SnGeS4, sheet / LAK / computed bandgap: 1.6 eV
cubic Laves phase Fe₂Zr / GGA-PBEsol / total magnetic moment per atom: 1.0 μB per atom [expt.: saturation moment per atom = 1.04 μB (cubic Laves, polycrystal, 4.2 K, saturation magnetization)]
PdNiSi (P-62m), +1.5% uniaxial strain along [0001] / GGA-PBEsol / avg. transverse strain εT: -0.671 %
TaSi₃C₂Ge₂ (Pm), +1.6% uniaxial strain along [100], other dimensions held / GGA-PBEsol / DOS near EF (about ±0.2 eV): 0.185 states/eV per atom
PdFe₂Cr₃O₈ (C2/m) / PBE+U / computed band gap on the k-point mesh, which may exceed the true gap (0 if below 0.1 eV): 0.00 eV
LaZn2B (P6222) / SevenNet-l3i5 (machine-learned potential) / enthalpy of formation: -0.1 eV per atom
NbTiSiGe (Pmmm) / GGA-PBEsol / V/N: 16 Å3/atom
TiBr₂ (titanium(II) bromide) (P-3m1) / PBE+D3(BJ) / computed bandgap: 0.0 eV
SrSnSe3 (P63mc) / r²SCAN / computed bandgap: 0.0 eV
δ-Ni₃Ta / GGA-PBEsol / V/N: 12 Å3/atom [expt.: volume = 12.34 Å³/atom (diffraction)]
RuHfSr₂O₆ (P4/mmm), at 2.5 GPa / GGA-PBE / ΔV/V0: -1.441 %
LaVSi3 (P63/mmc) / GGA-PBE / unit cell dimension a: 6.095 Å / lattice constant c: 5.592 Å
ordered W₀.₂₅Mo₀.₇₅S₁.₅Se₀.₅ (Pm) / PBE+D3(BJ) (remark: doubtful) / effective mass of electrons: 0.66 m_e
Al₂InSb₃ (P3m1), at 1.5 GPa / GGA-PBEsol / computed direct gap Eg,dir: 0.830 eV
ordered Ba₀.₅Sr₀.₅NbO₃ (P4/mmm) / MACE-MPA-0 (machine-learned potential) / B0: 163 GPa
SnTiCa₂O₆ (Fm-3m) / vdW-DF-C09 (remark: doubtful) / hole eff. mass (directional harmonic avg.): 1.127 m_e